DFT results

NbCo6Cu5 [Cmmm, #65] by r2SCAN (remark: doubtful: it relaxed to a cell whose proportions differ from the given one's by over 8%) → calculated energy gap 0.00 eV
wurtzite CdSe [P63mc] by HSE06+D3(BJ) → calculated energy gap 1.67 eV; vs measured: band gap 1.74 eV (α, 298 K)
PbZrSe3 [Pnma] by r2SCAN → calculated energy gap 1.16 eV
Co3C [R-3c, #167] by PBEsol → calculated energy gap 0.00 eV
Cu3I2ClBr6 [C2/m, #12], in the Ag3I2ClBr6 lattice by HSE06 → calculated energy gap 0.64 eV
Heusler Co2MnGa [Fm-3m, #225], +3.6% equibiaxial strain in (001) by optB88-vdW+SOC → calculated energy gap 0.00 eV; vs measured: unstrained Co2MnGa (Fm-3m): band gap 0 eV (a metal, no gap)
Sc2Ga4AlInO12 [C2] by DD-r2SCANH → calculated energy gap 5.56 eV
CO2 [Pnma, #62], at p = 2 GPa by HSE06+D3 → calculated energy gap 8.54 eV
SbAl2NAs2 [Imm2, #44], in the SbGa2NAs2 lattice by HSE06 → calculated energy gap 0.00 eV
MgGa2Te4 [Aem2, #39] by r2SCAN → calculated energy gap 1.33 eV
Sn4S6SeTe [R3m, #160] by HSE06 → calculated energy gap 1.08 eV
titanite-type CaGe2O5 [C2/c, #15] by M06 → calculated energy gap 5.31 eV